{"formula": "La₄Mg₃Ga", "sg": "R3̄m, #166", "case": "under 1 GPa pressure", "xc": "PET-OMAD-S (machine-learned potential)", "atomic volume [Å3/atom]": 27.9}
{"formula": "delafossite PdCoO₂", "case": "uniaxial strain ∥ [11̄00]: +1.5%, transverse dimensions constant", "xc": "MACE-MPA-0 (machine-learned potential)", "lowest Γ-point phonon frequency excluding acoustic modes (imaginary reported as negative) [1/cm]": 93.47}
{"formula": "TaPt2S3Te3", "sg": "Cm", "xc": "rVV10", "compression modulus [GPa]": 44}
{"formula": "Mg₂Cd₂S₃Te", "sg": "R3m, #160", "xc": "PET-OMat-S (machine-learned potential)", "lowest Γ-point phonon frequency excluding acoustic modes (imaginary reported as negative) [1/cm]": 31.90}
{"formula": "FeGeN2", "sg": "P63/mmc", "xc": "PBEsol+SOC", "mean density of states in a window of roughly ±0.2 eV centred on E_F [states/eV per atom]": 0.442, "highest spin moment of any atom [μB]": 1.546, "magnitude of the largest atomic orbital magnetic moment [μB]": 0.007}
{"formula": "Ni₄GaGe₃", "sg": "Im3̄m, #229", "xc": "HSE", "mean density of states in a window of roughly ±0.2 eV centred on E_F [states/eV per atom]": 0.240, "arithmetic mean of the Voigt and Reuss shear moduli [GPa]": 19.76, "VRH Young's modulus [GPa]": 56.88, "elastic stiffness constant C11 [GPa]": 180.2, "elastic stiffness constant C12 [GPa]": 144.9, "elastic stiffness constant C44 [GPa]": 21.29}
{"formula": "NaAgLiSb", "sg": "P6₃mc, #186", "case": "ε_biax = +0.5% in the (0001) plane", "xc": "PET-OMat-S (machine-learned potential)", "remark": "without LO-TO splitting", "highest Γ-point phonon frequency [1/cm]": 306}
{"formula": "Ga₄AlP₂Bi₃", "sg": "Cm, #8", "xc": "HSE12s", "atomic volume [Å3/atom]": 26.6}
{"formula": "niobium iron antimonide half-Heusler", "xc": "M11", "calculated lowest direct band-gap energy E_dir [eV]": 7.013}
{"formula": "MnFeAl", "sg": "P4/nmm", "xc": "PET-OMat-S (machine-learned potential)", "elastic stiffness constant C44 [GPa]": 141.0, "Poisson's ratio (Voigt–Reuss–Hill average)": 0.256, "speed of sound (longitudinal, polycrystalline) [km s⁻¹]": 6.720, "polycrystalline shear wave velocity [km s⁻¹]": 3.849, "elastic Debye temperature θ_D [K]": 559.8}
{"formula": "K2Au2SeS3", "sg": "Amm2", "xc": "r²SCAN", "mean S–neighbor distance (2 nearest neighbors) [Å]": 2.376}
{"formula": "ZrZnCu", "sg": "P6̄m2, #187", "xc": "r²SCAN", "remark": "doubtful", "phonon-limited resistivity along the c axis at 300 K [micro-ohm cm]": 25.30}
{"formula": "orthorhombic palladium monosilicide", "case": "under uniaxial strain of -3.6% in the [001] direction", "xc": "LDA", "mean density of states in a window of roughly ±0.2 eV centred on E_F [states/eV per atom]": 0.261}
{"formula": "BrF5", "sg": "Cmc21", "case": "at 1.5 GPa", "xc": "HSE06+D3(BJ)", "lowest Γ-point phonon frequency excluding acoustic modes (imaginary reported as negative) [1/cm]": -36.86}
{"formula": "Ca₂V₂O₇ (calcium pyrovanadate)", "sg": "C2/m, #12", "xc": "r2SCAN+D3(BJ)", "remark": "doubtful", "harmonic mean of the directional hole effective masses [m₀]": 3.567}
{"formula": "NaLa₂RuO₆", "sg": "C2/m, #12", "xc": "HSE", "remark": "not the ground state", "atomic volume [Å3/atom]": 13.2, "measured": "NaLa2RuO6 (P21/c): volume 13.24 Å³/atom (diffraction)"}